Rb2KIn3Sb2 [R-3m] / DFT (PBEsol) / atomic volume: 34 Å^3/atom
C1 Si4 [Imm2] / PET-OMAD-S (machine-learned potential) / atomic volume: 15 Å^3/atom
In6AlP5Sb2 [R3m], +1.2% biaxial strain in the (0001) plane / MACE-MPA-0+D3(BJ) (machine-learned potential) / atomic volume: 28 Å^3/atom
YLuBi2 [P4/mmm] / PET-OMat-S (machine-learned potential) / atomic volume: 31 Å^3/atom
Ag15P4S16Cl3 [I-43d], -1.5% biaxial strain in the (110) plane / r2SCAN meta-GGA (remark: doubtful: the cells may differ in a second way, such as a distortion that only some of them made, so their differences needn't come from the stated change) / atomic volume: 22 Å^3/atom; vs observed: unstrained Ag15P4S16Cl3 (I-43d): volume 21.49 Å³/atom (diffraction)
Ge1 Li1 Pd1 Sc1 [F-43m] / PET-OMat-S (machine-learned potential) / atomic volume: 16 Å^3/atom
NaP3O8 [C2/m], -1% uniaxial strain along [001] / CHGNet 0.3.0 (machine-learned potential) / atomic volume: 11 Å^3/atom
Na2Cu2CaBi2 [R-3m] / HISS / atomic volume: 25 Å^3/atom
C1 Co3 [R-3c] / r2SCAN meta-GGA / atomic volume: 10 Å^3/atom
C20H20F6O4PS12 [P-1], -1.5% strain applied along the [010] axis / r2SCAN+D4 / atomic volume: 12 Å^3/atom; vs observed: unstrained C20H20F6O4PS12 (P-1): volume 12.20 Å³/atom (293 K, diffraction)
CuInI4 [C2/m], at 2 GPa / r2SCAN+D3(BJ) / atomic volume: 31 Å^3/atom
rock-salt ScN [Fm-3m], (110)-plane biaxial strain: +1.5% / HSE12 / atomic volume: 12 Å^3/atom; vs observed: unstrained ScN (Fm-3m): volume 11.39 Å³/atom (diffraction)